Simulation summary

Calculations on CaLa₅Au₆ in Immm with MS1 yield a calculated band gap of 0.00 eV.

With HSE06, we obtain for neutral antisite arsenic on the phosphorus sublattice (As_P) (site 2 of 2) in Ga₆NP₂As₃ in C2 (cell size N_atoms = 36) a calculated largest energy gap near the Fermi level of 1.127 eV and a calculated HOMO-LUMO energy gap ΔEHL of 1.127 eV.

With r²SCAN+D3(BJ)-ATM, we obtain for a neutral vacant sulfur site (Va_S) (next to 1 Hf and 2 Zr) in a sheet of ordered Hf₀.₅Zr₀.₅S₂ (cell size N_atoms = 24) a workfunction of 4.91 eV.

With r2SCAN, we obtain for the (1 0 0) facet of Ni₆SnSe₂ in I4mm (film thickness 7.3 Å) a surface formation energy of 1.28 J/m2.

In the lab, Co0.75Mn0.25 (alloy, Fm-3m) shows a saturation moment per atom of 0.5 μB (magnetisation). With r2SCAN, we obtain for MnCo₃ in P6̄m2 a magnetic moment of 2.20 μB/atom.

With PBEsol, we obtain for the (112̄0) facet of KLi₂AsBr₆ in R3̄ (film thickness 13.4 Å) an ionization potential of 6.69 eV.

With r²SCAN+rVV10, we obtain for a gold atom occupying a silicon lattice site (Au_Si) (4-fold site) in Pt₂Si₃ in P6₃/mmc (substituted fraction x = 1/18) a DOS within ~0.4 eV of EF of 0.252 states/eV per atom.

Calculations on a neutral Ge vacancy (site 4 of 8) in Ge2Si in Cm (72-atom cell, Ge-rich) with LDA (remark: doubtful: it includes the strain energy of another functional's geometry) yield an E_f of 2.91 eV.

Calculations on a fluorine atom occupying an oxygen lattice site (F_O) in La₅Sn₃O in Fmmm (substituted fraction x = 1/4) with PBEsol yield a DOS within ~0.4 eV of EF of 0.872 states/eV per atom.

With SCAN+rVV10, we obtain for the (0 0 1) facet of CoAsTe in P2₁3 (film thickness 8.9 Å) an ionization potential of 4.99 eV.

With rev-vdW-DF2, we obtain for the (1 1 0) facet of Ba₂MgAu in P4/mmm (film thickness 11.4 Å) a DOS within ~0.2 eV of EF of 1.024 states/eV per atom.

Calculations on SrAlO3 in Pm-3m with HSE06 yield a V/N of 10.9 Å3/atom.

Calculations on Mn₃Co₂ in C2/c with LDA (remark: doubtful: it includes the strain energy of another functional's geometry) yield a ΔEf of -0.09 eV/atom.

Calculations on BaCu₃O₄ in Cmmm with r2SCAN yield a DOS within ~0.4 eV of EF of 0.360 states/eV per atom and a largest on-site spin moment of 0.000 Bohr magnetons.

Calculations on the (010) surface of MgBeCd2Te4 in Cm (4.4 Å film) with PBEsol yield an ionization potential of 5.58 eV.

With PBEsol+SOC, we obtain for a neutral vacant indium site (Va_In) in InGa₂Al₃P₆ in P3m1 (cell size N_atoms = 48) a largest on-site spin moment of 0.263 Bohr magnetons and a largest magnitude of the atomic orbital moment μL of 0.002 Bohr magnetons.

Calculations on a thin film exposing the (101) face of PtIn₂ (about 11 Å thick, with gallium in place of the outermost indium) with r2SCAN (remark: doubtful) yield a DOS within ~0.2 eV of EF of 0.457 states/eV per atom.

With HSE06, we obtain for the (0 0 1) facet of ordered InGa₀.₅Al₀.₅Se₃ in C2/c (film thickness 10.5 Å) a calculated direct gap Eg,dir of 2.347 eV.

Calculations on a bismuth atom occupying a tungsten lattice site (Bi_W) (next to 6 Se) in ordered W₀.₇₅Mo₀.₂₅Se₀.₇₅Te₁.₂₅ in P3m1 (substituted fraction x = 1/9) with r²SCAN+rVV10 yield a ΔE_sub of 2.82 eV.

Calculations on Nb3VMo2Si4 in Amm2 with r2SCAN yield an avg. distance from V to its 6 NNs of 2.537 Å.

With r²SCAN+SOC, we obtain for the (10-10) surface of Hf6VAs2 in P-62m (6.4 Å film) (remark: doubtful: it includes the strain energy of another functional's geometry) a surface formation energy of 1.64 J/m2.

With HISS, we obtain for the (112̄0) facet of Ru₄RhNi in P3m1 (film thickness 8.0 Å) a calculated band gap of 0.00 eV.

With PBEsol, we obtain for the (1 0 0) facet of Sn₃O₄ in Pbam (film thickness 10.9 Å) a mean nearest-neighbor separation of 2.110 Å, a slab thickness between the outermost nuclei of 9.274 Å and a separation of the closest pair of atoms of 2.050 Å.

Calculations on MgZn₆Te₇ in R3m with TASK yield a calculated largest energy gap near the Fermi level of 2.621 eV and a calculated HOMO-LUMO energy gap ΔEHL of 2.621 eV.